Computed values

## NbNi4Al [F-43m]
r2SCAN results
crystal density: 8.059 g cm⁻³
average nearest-neighbor distance ⟨dNN⟩: 2.480 Å
lattice constant a: 6.637 Å
mean Ni-site bond distance (CN = 6): 2.346 Å

## FeMgIn3 [Pm-3m]
r2SCAN results
remark: not the ground state; doubtful
crystal density: 5.859 g cm⁻³
average nearest-neighbor distance ⟨dNN⟩: 2.673 Å
lattice constant a: 4.937 Å
mean Fe-site bond distance (CN = 6): 2.469 Å

## rocksaline MgWN2
r2SCAN results
crystal density: 10.13 g cm⁻³
average nearest-neighbor distance ⟨dNN⟩: 2.130 Å
lattice constant a: 2.909 Å
length of lattice vector c: 10.57 Å
mean Mg-site bond distance (CN = 6): 2.151 Å
measured: a = 2.911, c = 10.586 Å (laboratory powder XRD)

## PdNi3Ge2 [P3m1]
PBEsol results
crystal density: 9.508 g cm⁻³
average nearest-neighbor distance ⟨dNN⟩: 2.399 Å
lattice constant a: 4.010 Å
length of lattice vector c: 10.73 Å
mean first-shell distance at the Pd site: 2.622 Å

## Sn2GePb5 [Amm2]
r2SCAN results
crystal density: 7.396 g cm⁻³
average nearest-neighbor distance ⟨dNN⟩: 2.851 Å
lattice constant a: 4.732 Å
b: 9.518 Å
length of lattice vector c: 13.42 Å
mean Pb-site bond distance (CN = 4): 2.920 Å

## Ga3AlBSb5 [R3m]
r2SCAN results
crystal density: 5.285 g cm⁻³
average nearest-neighbor distance ⟨dNN⟩: 2.545 Å
lattice constant a: 4.230 Å
length of lattice vector c: 52.06 Å
mean first-shell distance at the Sb site: 2.593 Å

## KMn4As3 [P4/mmm]
r2SCAN results
crystal density: 4.487 g cm⁻³
average nearest-neighbor distance ⟨dNN⟩: 2.687 Å
lattice constant a: 4.250 Å
mean Mn-site bond distance (CN = 4): 2.591 Å

## Zn2Pb3S3Se2 [R-3m]
r2SCAN results
crystal density: 7.205 g cm⁻³
average nearest-neighbor distance ⟨dNN⟩: 2.779 Å
lattice constant a: 4.000 Å
length of lattice vector c: 50.21 Å
mean Zn-site bond distance (CN = 6): 2.678 Å

## CaSiCl6 [Fm-3m]
HSE06 results
crystal density: 1.925 g cm⁻³
average nearest-neighbor distance ⟨dNN⟩: 2.274 Å
lattice constant a: 9.896 Å
mean Ca-site bond distance (CN = 6): 2.741 Å

## Li2GaMnSe4 [P2/m], spins alternating (010) planes
PBEsol results
crystal density: 5.115 g cm⁻³
average nearest-neighbor distance ⟨dNN⟩: 2.580 Å

## U2CoC2 [I4/mmm]
PBEsol results
crystal density: 13.88 g cm⁻³
average nearest-neighbor distance ⟨dNN⟩: 2.018 Å
lattice constant a: 3.450 Å
length of lattice vector c: 11.23 Å
mean Co-site bond distance (CN = 2): 1.898 Å

## Cu2HgSc2S5 [Cm]
r2SCAN results
crystal density: 4.390 g cm⁻³
average nearest-neighbor distance ⟨dNN⟩: 2.361 Å
lattice constant a: 20.65 Å
b: 4.009 Å
length of lattice vector c: 5.464 Å
conventional unit cell angle β: 104.8 deg

## InGaMgO4 [R3m]
PBEsol results
crystal density: 5.542 g cm⁻³
average nearest-neighbor distance ⟨dNN⟩: 1.988 Å
lattice constant a: 3.345 Å
length of lattice vector c: 25.30 Å
mean Mg-site bond distance (CN = 4): 1.984 Å

## Nb2Os3Co [R-3m]
r2SCAN results
crystal density: 15.03 g cm⁻³
average nearest-neighbor distance ⟨dNN⟩: 2.624 Å
lattice constant a: 5.085 Å
length of lattice vector c: 12.07 Å
mean Os-site bond distance (CN = 6): 2.525 Å

## CsAgAu2Se2 [C2/m], C2/m order with 33% unlike pairs
r2SCAN results
crystal density: 6.841 g cm⁻³
average nearest-neighbor distance ⟨dNN⟩: 2.676 Å
lattice constant a: 15.68 Å
b: 6.104 Å
length of lattice vector c: 10.95 Å
conventional unit cell angle β: 132.7 deg

## LaCuSe2 [P63/mmc]
HSE06 results
crystal density: 4.446 g cm⁻³
average nearest-neighbor distance ⟨dNN⟩: 2.450 Å
lattice constant a: 4.562 Å
length of lattice vector c: 14.94 Å
mean first-shell distance at the Se site: 2.261 Å
measured: LaCuSe2 (monoclinic, P21/c): density 6.65 g/cm³ (X-ray)

## Na2SnH5F [I4mm]
r2SCAN results
crystal density: 2.795 g cm⁻³
average nearest-neighbor distance ⟨dNN⟩: 2.024 Å
lattice constant a: 5.022 Å
length of lattice vector c: 8.893 Å
mean Na-site bond distance (CN = 12): 2.754 Å

## MgGa2SiAs4 [Ama2]
HSE06 results
crystal density: 4.397 g cm⁻³
average nearest-neighbor distance ⟨dNN⟩: 2.401 Å
lattice constant a: 8.003 Å
b: 8.030 Å
length of lattice vector c: 11.55 Å

## Pd5Mg [P-62m]
PBEsol results
crystal density: 10.39 g cm⁻³
average nearest-neighbor distance ⟨dNN⟩: 2.746 Å
lattice constant a: 4.776 Å
length of lattice vector c: 4.501 Å
mean Mg-site bond distance (CN = 12): 2.763 Å

## SnSe2 [Fd-3m]
r2SCAN results
crystal density: 5.622 g cm⁻³
average nearest-neighbor distance ⟨dNN⟩: 2.722 Å
lattice constant a: 10.94 Å
mean Se-site bond distance (CN = 3): 2.722 Å
measured: SnSe2 (trigonal, P-3m1): density 6.01 g/cm³

## CaPd5 [F-43m]
PBEsol results
crystal density: 9.452 g cm⁻³
average nearest-neighbor distance ⟨dNN⟩: 2.753 Å
lattice constant a: 7.381 Å
mean Ca-site bond distance (CN = 16): 3.095 Å

## PbCd2ZnSe4 [P1], P1 order with 58% unlike pairs
HSE06 results
crystal density: 5.988 g cm⁻³
average nearest-neighbor distance ⟨dNN⟩: 2.592 Å
lattice constant a: 7.452 Å
b: 8.395 Å
length of lattice vector c: 8.626 Å

## Sn4PbAs2 [P1]
PBEsol results
crystal density: 6.634 g cm⁻³
average nearest-neighbor distance ⟨dNN⟩: 2.756 Å
lattice constant a: 7.068 Å
b: 7.507 Å
length of lattice vector c: 8.299 Å
mean Pb-site bond distance (CN = 4): 3.126 Å

## wurtzite BeTe
PBEsol results
crystal density: 5.136 g cm⁻³
average nearest-neighbor distance ⟨dNN⟩: 2.427 Å
lattice constant a: 3.953 Å
length of lattice vector c: 6.528 Å
mean Be-site bond distance (CN = 4): 2.430 Å
measured: BeTe (zincblende, F-43m): density 5.09 g/cm³ (calculated (X-ray) density)

## BaO4 [P2/m]
r2SCAN+D3(BJ) results
crystal density: 4.391 g cm⁻³
average nearest-neighbor distance ⟨dNN⟩: 1.626 Å
lattice constant a: 3.863 Å
b: 4.258 Å
length of lattice vector c: 4.762 Å
conventional unit cell angle β: 103.6 deg

## MoW7 [P4/mmm]
r2SCAN results
crystal density: 18.01 g cm⁻³
average nearest-neighbor distance ⟨dNN⟩: 2.745 Å
lattice constant a: 4.485 Å
length of lattice vector c: 6.341 Å
mean Mo-site bond distance (CN = 8): 2.745 Å

## bcc Si [Im-3m]
r2SCAN results
crystal density: 3.302 g cm⁻³
average nearest-neighbor distance ⟨dNN⟩: 2.637 Å
lattice constant a: 3.045 Å
mean Si-site bond distance (CN = 8): 2.637 Å
measured: Si (Fd-3m): density 2.33 g/cm³ (bulk)

## FePtZnCu [I-4m2]
PBEsol results
crystal density: 12.27 g cm⁻³
average nearest-neighbor distance ⟨dNN⟩: 2.608 Å
lattice constant a: 3.787 Å
length of lattice vector c: 7.171 Å
mean Zn-site bond distance (CN = 12): 2.631 Å

## KHgSe [C2/m]
PBEsol results
crystal density: 5.843 g cm⁻³
average nearest-neighbor distance ⟨dNN⟩: 2.926 Å
lattice constant a: 11.27 Å
b: 4.445 Å
length of lattice vector c: 7.362 Å
conventional unit cell angle β: 100.7 deg

## Rh4Cu2In2BC [I4/mmm]
r2SCAN results
crystal density: 9.811 g cm⁻³
average nearest-neighbor distance ⟨dNN⟩: 2.179 Å
lattice constant a: 5.775 Å
length of lattice vector c: 8.030 Å
mean Cu-site bond distance (CN = 2): 2.008 Å

## Cu6Hf2TaAs6 [P-31m]
r2SCAN results
crystal density: 9.094 g cm⁻³
average nearest-neighbor distance ⟨dNN⟩: 2.455 Å
lattice constant a: 6.725 Å
length of lattice vector c: 6.381 Å
mean Ta-site bond distance (CN = 6): 2.690 Å

## HfSi2 [P6222]
r2SCAN results
crystal density: 8.116 g cm⁻³
average nearest-neighbor distance ⟨dNN⟩: 2.669 Å
lattice constant a: 4.932 Å
length of lattice vector c: 6.836 Å
mean Hf-site bond distance (CN = 10): 2.791 Å
measured: HfSi2 (Cmcm): density 7.98 g/cm³ (theoretical (fully dense))